First-principles data

SevenNet-l3i5 (machine-learned potential) predicts that orthorhombic Al2In2PAs3 (Amm2) has an atomic volume of 26 Å^3/atom.

MACE-MPA-0 (machine-learned potential) predicts that rhombohedral YLuO3 (yttrium lutetium oxide) (R32) has an atomic volume of 14 Å^3/atom.

MACE-MPA-0 (machine-learned potential) gives orthorhombic Y2Fe3CoB4 (yttrium iron cobalt boride) (C222) an atomic volume of 12 Å^3/atom.

In the lab, SiS2 (I-42d) shows a volume of 21.34 Å³/atom (diffraction). MACE-MPA-0 (machine-learned potential) predicts that tetragonal SiS2 (I-42d) has an atomic volume of 23 Å^3/atom.